HSE06 run on LaLuSe2F2 [Amm2] finished: computed band gap = 3.42 eV
SG4 run on ordered Hf0.5Zr0.5Cr2 [F-43m] finished: computed band gap = 0.00 eV
r²SCAN run on PtRh2 intermetallic [P-3m1], on the lattice of PtPd2 finished: computed band gap = 0.00 eV
HISS run on strontium titanium nitride SrTiN2 [I-42d] finished: computed band gap = 4.06 eV; vs lab value: SrTiN2 (P4/nmm): band gap = 1.63 eV (polycrystal, optical absorption edge)
HSE06 run on In2SnGeN4 [I-42m] finished: computed band gap = 0.00 eV
HSE06 run on silver chromium oxide Ag2CrO2 [P-3m1] finished: computed band gap = 0.00 eV
HSE06 run on In5NP4 [R3m] finished: computed band gap = 0.00 eV
MS2 run on Ga3CuAs2Se2 [P-4m2] finished: computed band gap = 0.21 eV